{"compound": "Fe2RhMn3Ni2", "space_group": "#160", "method": "PET-OMat-S (machine-learned potential)", "K0 [GPa]": 117}
{"compound": "NbFe4Rh", "space_group": "#216", "system": "all spins aligned parallel", "method": "LDA", "net magnetization [μB/atom]": 0.99}
{"compound": "Heusler MnCo2Si", "space_group": "#225", "system": "+2% biaxial strain parallel to (111), zero out-of-plane strain", "method": "PET-OMat-S (machine-learned potential)", "strain energy [meV/atom]": 13.18, "direction-averaged in-plane stress σip (positive for tension) [GPa]": 9.079}
{"compound": "NaAlSiO4", "space_group": "#82", "system": "ordering with I-4 symmetry, 33% of pairs unlike", "method": "r2SCAN", "V/N [Å^3/atom]": 13.4, "experiment": "NaAlSiO4 (P32): volume 13.44 Å³/atom (300 K, diffraction)"}
{"compound": "LiScPb2O6", "space_group": "#146", "method": "PBEsol", "wavenumber of the lowest-lying optical phonon at the Brillouin zone centre (negative if imaginary) [cm-1]": 119.2}
{"compound": "Li2Ga2SiS6", "space_group": "#9", "method": "r²SCAN+D3(BJ)-ATM", "ΔEf [eV atom⁻¹]": -1.13}
{"compound": "Ta3VCrN5", "space_group": "#160", "method": "PBEsol+DMFT", "maximum long-time d-shell magnetic moment in the paramagnetic phase [μB]": 2.460, "largest instantaneous d-electron local moment [μB]": 2.786}
{"compound": "Ba2MnP2O8", "space_group": "#12", "system": "(001)-plane biaxial strain: +1.6%", "method": "PBEsol+SOC", "max. atomic spin moment ms [μB]": 4.462, "largest orbital moment magnitude on any atom [μB]": 0.001}
{"compound": "CrAsS2", "space_group": "#12", "method": "r²SCAN+rVV10", "remark": "doubtful: it includes the strain energy of another functional's geometry", "ΔEf [eV atom⁻¹]": -0.56}
{"compound": "CrSn2O6", "space_group": "P42/mnm", "method": "r2SCAN", "V/N [Å^3/atom]": 11.2}
{"compound": "Hg2Mg3SSe4", "space_group": "R3m", "system": "+2.4% uniaxial strain along [0001]", "method": "PBEsol", "strain energy [meV/atom]": 2.737, "uniaxial tensile stress (negative in compression) [GPa]": 1.428}
{"compound": "orthorhombic nickel monogermanide", "space_group": "#62", "system": "+0.75% [010]/[100] shear strain", "method": "OFR2", "DOS within ~0.2 eV of EF [states/eV per atom]": 0.319}